Computed values

Lu2GaYO6 (space group P-6m2) by MACE-MPA-0+D3(BJ) (machine-learned potential) => incompressibility 153 GPa
ordered Si0.5Ge0.25Sn0.25 (space group P3m1), +1% uniaxial strain along [0001] by LDA => density of states within about 0.2 eV of the Fermi energy 0.109 states/eV per atom, strain-induced change in total energy 1.011 meV per atom, σ (uniaxial, tension positive) 1.405 GPa
MgCl2 (space group P63/mmc) by vdW-DF-cx => volume per atom 26.6 Å³ per atom [measured: MgCl2 (P-3m1): volume = 22.68 Å³/atom (diffraction)]
Er2MnB2 (space group P42/mnm) by PBE => formation energy from the elements -0.12 eV atom⁻¹